Experiment gives LaTe (Fm-3m) a volume of 33.11 Å³/atom (diffraction). At the PET-OMat-S (machine-learned potential) level, rock-salt LaTe [Fm-3m] shows a volume of 34.1 Å³ per atom.